formula; symmetry; case; functional; remark; result; measured
cubic Cd₂Ge; Fm3̄m; -; revTPSS; -; formation enthalpy 0.13 eV atom⁻¹; -
PbSnAs2; R3m; -; DFT (LDA); -; N(E) within ~0.2 eV of EF 0.488 states/eV per atom; -
tetragonal Sb₂S₂Te; I4₁md; -; DFT (LDA); doubtful: it includes the strain energy of another functional's geometry; formation enthalpy -0.07 eV atom⁻¹; -
orthorhombic Ga₄As₃Sb; Amm2; -; mBJ; -; calculated E_gap 0.39 eV; GaAs0.75Sb0.25 (alloy, F-43m): band gap = 1.08 eV (film, 300 K, photoemission)
RuNiSi; F-43m; -; SevenNet-l3i5 (machine-learned potential); without LO-TO splitting; ω_max(Γ) 312 1/cm; -
rhombohedral ZnK₄SbAs; R3m; -; DFT (PBE); doubtful; static relative permittivity 9.1; -
monoclinic Ga₃AlAs₂Bi₂; Pm; -; DFT (r2SCAN); -; N(E) within ~0.2 eV of EF 0.063 states/eV per atom; -
Sr2AlSbO6; Fm-3m; -; PBE+D4; -; electron effective mass m* 0.26 m_e; -
cubic In₄ZnMgO₈; F4̄3m; on the lattice of ZnCdIn4O8; PBE+D3(BJ); -; calculated E_gap 1.29 eV; -
GeO2; Pa-3; -; rigid-ion Morse (force field); -; "aggregate compressional wave velocity VP 8.412 km/s; isotropic aggregate VS 4.332 km/s; Debye temperature from elastic wave velocities 696.2 K"; "GeO2 (amorphous): longitudinal speed of sound = 3.61 km/s (290 K); GeO2 (rutile, P42/mnm): transverse speed of sound = 4.9 km/s (298 K), Debye temperature = 773.3 K (293 K, from elastic constants, Hill average of single-crystal elastic constants, ultrasonic pulse)"
orthorhombic Sn₂AuCu₅; Amm2; +1% biaxial strain in the (010) plane; DFT (r2SCAN); -; "N(E) within ~0.2 eV of EF 0.248 states/eV per atom; strain energy per atom 1.515 meV atom⁻¹; average in-plane stress (σxx + σyy)/2 (tensile > 0) 1.673 GPa"; -
tetragonal Li₂PtF₆ (lithium hexafluoroplatinate(IV)); P4₂/mnm; -; DFT (PBEsol); -; calculated Eg^dir 2.450 eV; -
rock-salt AgCl; Fm-3m; -; DFT (PBEsol); -; calculated E_gap 0.73 eV; band gap = 3.2 eV (rock-salt, 300 K, indirect)
orthorhombic IrCa₂O₄; Cmce; -; DFT (r2SCAN); -; volume 12.7 Å^3/atom; IrCa2O4 (P-62m): volume = 11.70 Å³/atom (diffraction)
4H-silicon carbide; -; -1.5% biaxial strain in the (0001) plane; DFT (LDA); -; "strain energy per atom 9.435 meV atom⁻¹; average in-plane stress (σxx + σyy)/2 (tensile > 0) -9.862 GPa"; -
orthorhombic VTi₂ZrSi₄; Pmmm; at 12 GPa; DFT (r2SCAN); -; volume 13.8 Å^3/atom; -
trigonal AlGaSb₂; P3m1; -; DFT (PBEsol); -; incompressibility 53 GPa; -
orthorhombic Al₃Ni₂La₅; Cmcm; -; DFT (PBE); -; "unit-cell edge length a 14.27 Å; unit-cell parameter b 6.887 Å; length of lattice vector c 10.43 Å"; -
LN-type zinc metastannate; -; -; B3LYP; -; calculated E_gap 3.34 eV; band gap = 3.4 eV
Bi5SbSe6; P3m1; +6.75% shear strain between [1-100] and [0001]; PBE+D3(BJ); -; "mean distance to the closest neighbouring atom 2.889 Å; minimum distance from Se to its nearest neighbors 2.786 Å; distance from Se to its farthest first-shell neighbor 3.105 Å"; -
L12 Ni₃Ge; Pm3̄m; -; revPBE; -; calculated E_gap 0.00 eV; -
MnFe2Ni3; Pmmm; +1.5% biaxial strain in the (100) plane; DFT (PBEsol); -; net magnetization 1.44 μB/atom; -
NbTiN2; P4/mmm; -; rev-vdW-DF2; -; Debye temperature from elastic wave velocities 747.5 K; -
InGa2As3; P63mc; -; DFT (LDA); -; formation enthalpy -0.25 eV atom⁻¹; -